First-principles data

orthorhombic tungsten telluride (No. 31), isolated sheet, 2 ML
functional: r2SCAN meta-GGA
work function φ: 4.62 eV
measured: WTe2 (Pmn21): work function 4.9 eV ((001) face, laser ARPES)

C16 NiZr2
functional: DFT (PBE)
electronic DOS in a window of about ±0.4 eV centered on the Fermi energy: 1.169 states/eV per atom

In5AlAs2Sb4 (Pm)
functional: HSE06 hybrid DFT
calculated band gap Eg: 0.36 eV

MoGeSi (I4mm), (110) surface, 4.6 Å film
functional: DFT (PBEsol)
electronic DOS in a window of about ±0.2 eV centered on the Fermi energy: 0.739 states/eV per atom

monoclinic CdHg2S4Zn (No. 8), (010) surface, film thickness 6.2 Å
functional: MACE-MPA-0 (machine-learned potential)
surface formation energy: 0.27 J/m²

monoclinic Hf3Se8Zr (No. 10)
functional: HSE06 hybrid DFT
calculated max. energy gap near EF: 0.796 eV
calculated gap between the highest occupied and lowest unoccupied levels: 0.796 eV

trigonal HfSTe (No. 156), isolated sheet, 1-layer-thick film
functional: rev-vdW-DF2
remark: doubtful
EA: 4.69 eV

tetragonal AlIn2NSb2 (No. 119), (100) surface, film thickness 8.2 Å
functional: DFT (PBE)
work function φ: 4.17 eV

monoclinic PdSi2Ti (No. 11)
functional: DFT (PBEsol)
minimum nearest-neighbour distance: 2.327 Å

Al3Ir (P63/mmc), Mo substituting for Al, 1 in 36
functional: PET-OMat-S (machine-learned potential)
substitutional energy: 0.22 eV

trigonal Al2GaInN4 (No. 156), (11-20) surface, film thickness 8.1 Å
functional: HSE06@PBE
calculated smallest direct gap: 2.411 eV

orthorhombic AlN5Sc4 (No. 71), (010) surface, film thickness 8.9 Å
functional: r2SCAN meta-GGA
average nearest-neighbour interatomic distance: 2.145 Å
slab thickness d between the centres of the outermost atoms: 6.675 Å
minimum nearest-neighbour distance: 2.053 Å

α-quartz germanium oxide (No. 152), (0001) surface, film thickness 5.8 Å
functional: rigid-ion Morse (force field)
surface formation energy: 2.29 J/m²

orthorhombic NbO4Ru (No. 65)
functional: DFT (PBEsol)
magnetic moment per atom: 0.03 μB per atom

Sn3Ge5Si4C4 (Cm)
functional: r2SCAN meta-GGA
average distance between each Ge atom and its closest neighbour: 2.399 Å
average distance between each Sn atom and its closest neighbour: 2.380 Å

monoclinic BaIn2O5Sr (No. 9), neutral vacant indium site (Va_{In}) (4-fold site), supercell of 36 atoms
functional: r2SCAN meta-GGA
total magnetic moment per cell: 3 μ_B
maximum atom-resolved spin moment: 0.760 μ_B

trigonal AlGa3In2N6 (No. 157), (10-10) surface, film thickness 14.8 Å
functional: DFT (PBEsol)
average nearest-neighbour interatomic distance: 1.936 Å
slab thickness d between the centres of the outermost atoms: 13.10 Å
minimum nearest-neighbour distance: 1.845 Å

monoclinic CoGeNiSi (No. 11)
functional: MACE-MPA-0 (machine-learned potential)
polycrystalline shear modulus in the Voigt-Reuss-Hill approximation: 71.59 GPa
Hill-averaged Young's modulus: 187.2 GPa
Hill-averaged Poisson ratio: 0.307
aggregate compressional wave velocity VP: 5.999 km s⁻¹
speed of sound (shear waves, polycrystal): 3.163 km s⁻¹
θD from elastic constants: 451.7 K

trigonal AuCuSn2 (No. 164), (10-10) surface, film thickness 11.0 Å
functional: DFT (PBEsol)
surface formation energy: 0.84 J/m²

MgZnO2 (P3m1)
functional: DFT (PBE)
mean atomic volume: 12.2 Å³/atom

rock-salt lanthanum monoselenide, phosphorus-on-selenium substitution (P_{Se}), on 1 of 16 sublattice sites
functional: DFT (PBE)
substitutional energy: 0.43 eV

rhombohedral C2TiV (No. 166), (10-10) surface, film thickness 5.2 Å
functional: r2SCAN meta-GGA
electronic DOS in a window of about ±0.2 eV centered on the Fermi energy: 0.512 states/eV per atom

theta-aluminium oxide, (100) surface, film thickness 17.4 Å
functional: DFT (PBE)
surface formation energy: 0.62 J/m²
measured: Al2O3 (phase not stated): mean surface energy 0.905 J/m² (face)

cubic BaSr3Te4 (No. 221)
functional: DFT (PBEsol)
calculated band gap Eg: 1.48 eV